At the PBEsol level, O at the C position in orthorhombic Ti2CN (Pmm2, No. 25) (doped with 25% oxygen) (remark: doubtful) shows a near-Fermi-level density of states (DOS, window half-width ≈ 0.4 eV) of 0.692 states/eV per atom.
At the PBEsol level, HfZrCN (R3m) shows a near-Fermi-level density of states (DOS, window half-width ≈ 0.4 eV) of 0.237 states/eV per atom.
At the PBEsol level, B1 lithium fluoride(001) (slab thickness = 22.0 Å) shows a mean nearest-neighbor separation of 1.996 Å, a height difference between the highest and lowest nuclei in the film of 20.10 Å and a shortest nearest-neighbor distance of 1.970 Å.
According to PBEsol, a (11-20) film of GaAlN2 (about 8 Å thick) has a length of lattice vector a of 5.096 Å, a cell parameter along the b axis of 5.449 Å, a mean nearest-neighbor separation of 1.861 Å and an out-of-plane distance between the outermost atoms of 6.412 Å.
At the PET-MAD-S 1.6 (machine-learned potential) level, α-tungsten trioxide(100) (P4/ncc, No. 130) (slab thickness = 13.2 Å) shows a surface energy σ of 0.89 J m-2.
According to r2SCAN+rVV10, a (001) film of Fe3Ni2 (about 13 Å thick ({100} on the underlying tetragonal axes)) has a near-Fermi-level density of states (DOS, window half-width ≈ 0.2 eV) of 0.748 states/eV per atom, a spin polarisation in the vicinity of the Fermi level of -59.31 % and a maximum atom-resolved spin moment of 2.881 μB.
According to LDA, P at the Ge position in orthorhombic Si4C3Ge (Amm2, No. 38) (1 out of 4) (remark: doubtful: it includes the strain energy of another functional's geometry) has a substitution energy E_sub of -1.55 eV.
At the PBEsol level, the (11-20) surface of In2Al3As5 (R3m) (8.3 Å film) shows a surface energy σ of 0.64 J m-2.
At the PET-OMat-S (machine-learned potential) level, face-centered cubic cobalt(111) (slab thickness = 4.1 Å) shows a surface energy σ of 2.03 J m-2. Experimentally, Co (Fm-3m) has a mean surface energy of 2.282 J/m² (high temperature, near melting point).
According to PBE, 2H-germanium has a mean atomic volume of 23.9 A^3/atom. In the lab, Ge (Fd-3m) shows a volume of 22.64 Å³/atom (298 K, diffraction).
At the PBEsol level, the (100) surface of In2Ga2AlAs5 (Imm2) (8.2 Å film) shows a computed band gap of 0.88 eV.
At the PET-OMat-S (machine-learned potential) level, Sb at the Te position (site 3 of 3) in monoclinic ordered Mg0.5Zn0.5Se0.25Te0.75 (Pm, No. 6) (biaxial ε∥ = +2% in (001) (parent hex. {0001}), 1/12 substitution) shows a substitution energy E_sub of 1.97 eV.